Calculated properties

| Compound | Symmetry | System | measured | Theory | Computed smallest valence-to-conduction band gap at the same k-point [eV] |
|---|---|---|---|---|---|
| ordered Sc0.5In0.5N | R-3m | - | - | GGA-PBEsol | 2.520 |
| WMo2S4TeSe | - | two-dimensional structure | - | PBE0@PBE | 2.921 |
| orthorhombic perovskite CdSnO3 | - | - | band gap 3.0 eV (powder) | PBE0@PBE | 3.169 |
| BaSrHf2O6 | P4/mmm | +4.5% [110]/[001] shear strain | - | GGA-PBE | 3.658 |
| K5Cl3Br2 | Immm | - | - | optB88-vdW | 4.673 |
| GaAlO3 | R3 | - | GaAlO3 (alloy, R-3c): band gap 6.45 eV (film, XPS energy-loss onset) | HSE06@PBE | 5.426 |
| Hf3S5Se | P3m1 | - | Hf3S5Se (alloy, P-3m1): band gap 1.73 eV (300 K, optical absorption edge) | PBE+D3(BJ) | 1.337 |
| ordered Al1.5Ga0.5S3 | R3 | - | - | GW (G0W0@PBE) | 3.108 |